DFT results

According to PBEsol, Mg₃ZnO₄ (I4/mmm) (+1.2% biaxial strain in the (001) plane) has a volume of 9.6 Å3/atom.
According to PET-MAD-S 1.6 (machine-learned potential), Ti₂Mo (P3̄m1) has a volume of 16.4 Å3/atom.
According to r2SCAN, NbRu₂ (I4/mmm) (on the lattice of MoRu2) has a mean NN distance of 2.599 Å and a mean distance d_avg of the 12 nearest atoms from the Nb site of 2.788 Å.
Experimentally, unstrained ZnO (P63mc) has a band gap of 3.37 eV (powder, 10 K, photoluminescence). According to PBE0@PBE, wurtzite ZnO (+2.25% biaxial strain in the (0001) plane, other dimensions held) has a computed bandgap of 3.24 eV.